Simulation summary

crystal & space group & system & method & remark & result & lab value \\
\hline
indium mononitride & #187 & - & PBE & - & density of states within about 0.2 eV of the Fermi level 0.182 states/eV per atom; mean Fermi velocity 4.029 10⁵ m/s; energy relative to the wurtzite structure 573.0 meV/atom & - \\
BaMn$_2$Sb$_2$ & #139 & -1.2% uniaxial strain along [110] & PBEsol & not the ground state & density of states within about 0.2 eV of the Fermi level 0.883 states/eV per atom; spin polarisation near the Fermi level -38.82 %; largest spin moment on one atom 3.372 μB; energy relative to the unstrained cell 0.499 meV/atom; uniaxial stress, positive in tension -0.586 GPa & unstrained BaMn2Sb2 (tetragonal ThCr2Si2-type, I4/mmm): ordered moment 3.83 μB (single crystal, for Mn, 6 K, single-crystal neutron diffraction) \\
CeNiSi$_2$ & #63 & -3% biaxial strain in the (001) plane, other dimensions held & r²SCAN & - & density of states within about 0.2 eV of the Fermi level 0.770 states/eV per atom & - \\
MoTiS4 & - & sheet & PBE & - & density of states within about 0.2 eV of the Fermi level 0.544 states/eV per atom & - \\
infinite-layer SrCuO$_2$ & #123 & - & r²SCAN & - & density of states within about 0.2 eV of the Fermi level 0.171 states/eV per atom; mean Fermi velocity 6.974 10⁵ m/s & - \\
Nb2PtCu & P4/mmm & - & LDA (VWN) & - & density of states within about 0.2 eV of the Fermi level 1.109 states/eV per atom & - \\
diindium monoxide & #224 & - & rSCAN & - & density of states within about 0.2 eV of the Fermi level 0.461 states/eV per atom & - \\
GaAsS2Se2 & P2/m & - & PBE+D3(BJ) & - & density of states within about 0.2 eV of the Fermi level 0.526 states/eV per atom & - \\
Sr$_2$NbWO$_6$ & #83 & at 4 GPa & r²SCAN & - & density of states within about 0.2 eV of the Fermi level 0.237 states/eV per atom & - \\
TiMoCo$_6$ & #187 & - & r²SCAN & - & density of states within about 0.2 eV of the Fermi level 0.820 states/eV per atom & - \\
Ni$_4$InSi & #187 & - & PBEsol & - & density of states within about 0.2 eV of the Fermi level 0.575 states/eV per atom & - \\
Ta$_2$VC$_3$ & #71 & +2.4% biaxial strain in the (100) plane, other dimensions held & rVV10 & - & density of states within about 0.2 eV of the Fermi level 0.465 states/eV per atom & - \\
WTi$_4$C$_5$ & #166 & - & PBE & - & density of states within about 0.2 eV of the Fermi level 0.246 states/eV per atom & - \\
W$_4$BO & #119 & - & r2SCAN+rVV10 & - & density of states within about 0.2 eV of the Fermi level 0.409 states/eV per atom & - \\
HfPtSi$_2$ & #26 & -3.6% biaxial strain in the (010) plane & TPSS & - & density of states within about 0.2 eV of the Fermi level 0.463 states/eV per atom & - \\
MnFe & #221 & - & PW91 & - & density of states within about 0.2 eV of the Fermi level 1.021 states/eV per atom; mean Fermi velocity 3.315 10⁵ m/s; spin polarisation near the Fermi level 55.75 %; largest spin moment on one atom 1.582 μB & - \\
ordered W$_{0.5}$Mo$_{0.5}$C & #25 & +1.6% uniaxial strain along [010] & MS2 & - & density of states within about 0.2 eV of the Fermi level 0.178 states/eV per atom; mean Fermi velocity 4.784 10⁵ m/s & - \\
ScTaNb$_2$Mn$_2$ & #44 & - & PBEsol & - & density of states within about 0.2 eV of the Fermi level 0.718 states/eV per atom & - \\
Ag$_3$Zn$_3$AlSn & #6 & on the lattice of Ag3Zn3InSn & PBEsol & doubtful & density of states within about 0.2 eV of the Fermi level 0.314 states/eV per atom & - \\
PdAu$_3$Sn & #156 & - & PBE & - & density of states within about 0.2 eV of the Fermi level 0.424 states/eV per atom & - \\
B2 HfRu & - & - & PW91 & - & density of states within about 0.2 eV of the Fermi level 0.241 states/eV per atom; mean Fermi velocity 6.851 10⁵ m/s; shear modulus (Hill average) 95.61 GPa; Young's modulus (Hill average) 247.2 GPa; elastic constant C11 374.7 GPa; elastic constant C12 111.1 GPa & - \\
Mn$_3$Co$_2$Ni & #123 & -0.8% biaxial strain in the (001) plane & PBE & - & density of states within about 0.2 eV of the Fermi level 0.782 states/eV per atom; spin polarisation near the Fermi level 60.30 %; largest spin moment on one atom 3.270 μB; energy relative to the unstrained cell 1.377 meV/atom; mean in-plane stress, positive in tension -2.201 GPa & - \\
WIr & #221 & - & PBEsol & - & density of states within about 0.2 eV of the Fermi level 1.607 states/eV per atom; mean Fermi velocity 4.428 10⁵ m/s & - \\
AuCu$_2$ & #227 & on the lattice of MgCu2 & PBEsol & - & density of states within about 0.2 eV of the Fermi level 0.338 states/eV per atom & - \\
PdNiIn$_3$ & #156 & +1.5% uniaxial strain along [0001], other dimensions held & PBEsol & - & density of states within about 0.2 eV of the Fermi level 0.306 states/eV per atom; uniaxial stress, positive in tension 3.020 GPa & - \\
zinc-blende nickel mononitride & - & - & r²SCAN & - & density of states within about 0.2 eV of the Fermi level 0.852 states/eV per atom; mean Fermi velocity 5.147 10⁵ m/s & - \\
chromium(III) nitride & #139 & - & PBE & - & density of states within about 0.2 eV of the Fermi level 0.623 states/eV per atom; mean Fermi velocity 3.192 10⁵ m/s & - \\
IrSi & Pm-3m & on the lattice of CoSi & PW91 & - & density of states within about 0.2 eV of the Fermi level 0.939 states/eV per atom & - \\
MgCu2-type CaAl$_2$ & - & at 0.5 GPa & LAK & - & density of states within about 0.2 eV of the Fermi level 0.395 states/eV per atom & - \\
NaCl-type hafnium(IV) carbide & - & - & SCAN & - & density of states within about 0.2 eV of the Fermi level 0.123 states/eV per atom & - \\
V2O2Te & I41md & - & r²SCAN & - & density of states within about 0.2 eV of the Fermi level 0.752 states/eV per atom; spin polarisation near the Fermi level 72.90 %; largest spin moment on one atom 1.639 μB & - \\
NiAs-type molybdenum mononitride & - & +1% uniaxial strain along [1-100] & LDA & - & density of states within about 0.2 eV of the Fermi level 0.456 states/eV per atom; mean Fermi velocity 7.027 10⁵ m/s; energy relative to the unstrained cell 1.377 meV/atom; uniaxial stress, positive in tension 5.045 GPa & - \\